## LiAg (P3m1), neutral point defect V_Li (site 1 of 2), 36-atom host supercell
r2SCAN+D4 results
density of electronic states g(E) within roughly 0.4 eV on either side of the Fermi level: 0.308 states/eV per atom

## wurtzite-derived ZnSiN2, (100) slab, 13.1 Å thin film
HSE06@PBE results
ionisation energy: 6.56 eV

## BaSrNb2O6 (I4/mmm)
LAK results
density of electronic states g(E) within roughly 0.4 eV on either side of the Fermi level: 0.246 states/eV per atom

## GeSiN2O (Cm)
DFT (PBEsol) results
heat of formation: -1.22 eV per atom

## InGa2As3 (P3m1), (11-20) surface, 6.2 Å film
DFT (PBEsol) results
ionisation energy: 5.01 eV

## CoPtGeSi (P21)
PET-OMat-S (machine-learned potential) results
remark: without LO-TO splitting
top zone-centre optical mode: 375 1/cm

## MgCdSnSiO6 (R3), point defect Au_Mg, 1 in every 4 substituted
DFT (PBEsol) results
a-axis length: 5.161 angstrom
c-axis lattice parameter: 14.27 angstrom
mean distance between the dopant and its 6 nearest neighbours: 2.310 angstrom
relative change in mean atomic volume: 3.232 %

## MgCd2SeTe2 (P3m1), (11-20) surface, 6.7 Å film
DFT (PBEsol) results
E_vac − E_CBM: 3.67 eV

## RhAl3 (P4/mmm), (110) surface, 4.0 Å film
DFT-LDA results
vacuum work function: 4.65 eV

## Ga2AlAsSb2 (P3m1)
DFT (PBE) results
remark: doubtful
shear modulus (VRH average): 24.84 GPa
polycrystalline Young's modulus (Hill): 64.09 GPa
elastic modulus C11: 82.76 GPa
elastic modulus C12: 43.62 GPa
elastic modulus C13: 24.97 GPa
elastic modulus C33: 104.8 GPa

## AsP (R3m), (11-20) slab, 5.4 Å thin film
DFT (PBEsol) results
average nearest-neighbour interatomic distance: 2.273 angstrom
slab thickness between the outermost nuclei: 3.414 angstrom
shortest interatomic distance: 2.174 angstrom

## NbWS2Se2 (Cm)
PBE+D3(BJ) results
a-axis length: 12.20 angstrom
unit-cell edge length b: 3.293 angstrom
c-axis lattice parameter: 5.718 angstrom
calculated density: 7.301 g cm⁻³
average nearest-neighbour interatomic distance: 2.460 angstrom
lattice angle β of the conventional cell: 99.09 deg

## Hf3TiS8 (P-3m1), sheet, 3 layers
HSE06 hybrid DFT results
E_vac − E_CBM: 5.32 eV

## LiCoO2 (P63mc), (11-20) slab, 4.3 Å thin film
revTPSS results
vacuum work function: 4.56 eV
lab value: LiCoO2 (R-3m): work function 4.36 eV (p-type)

## MnBi2Te4, point defect Sn_Bi in a sheet, dopant: Sn, 25%
PBEsol+U results
remark: doubtful
vacuum work function: 4.81 eV

## Al2AsBi (R3m), (11-20) surface, 8.4 Å film
r2SCAN meta-GGA results
remark: doubtful: it includes the strain energy of another functional's geometry
γ_surf: 0.50 J/m^2

## CO2 (P3221)
HSE06@PBE results
calculated direct band gap: 8.774 eV

## B4N2AsP (P1), point defect C_N (site 1 of 2), dopant: C, 25%
LAK results
density of electronic states g(E) within roughly 0.4 eV on either side of the Fermi level: 0.057 states/eV per atom

## Li3Mg3Hg2 (P-6m2), Cu substituting for Hg (site 2 of 2), 1 in 6
DFT (PBEsol) results
remark: doubtful
density of electronic states g(E) within roughly 0.4 eV on either side of the Fermi level: 0.342 states/eV per atom

## hexagonal MoTe2, 2D slab, 2 layers thick
DFT-LDA results
E_vac − E_CBM: 4.12 eV
lab value: MoTe2 (P63/mmc): electron affinity 4.14 eV (film, 5.6 nm, UPS valence edge combined with the Tauc gap)

## α-Bi, (10-11) slab, 7.6 Å thin film
DFT (PBEsol) results
remark: doubtful: it includes the strain energy of another functional's geometry
γ_surf: 0.42 J/m^2
lab value: Bi (phase not stated): mean surface energy 0.5 J/m² (513 K)

## Mo2SSe2Te (P3m1), neutral Se vacancy (site 2 of 2), 24-atom cell
DFT-LDA results
remark: doubtful
net magnetic moment of the simulation cell (spin only): 0.011 μ_B

## IrCuAl4 (I422), (100) slab, 9.0 Å thin film
PET-MAD-S 1.6 (machine-learned potential) results
γ_surf: 1.80 J/m^2

## InGaS3 (R32)
PBE0@PBE results
calculated maximum gap around the Fermi energy: 1.827 eV
lab value: InGaS3 (P61): band gap 2.73 eV (imaging spectroscopic ellipsometry)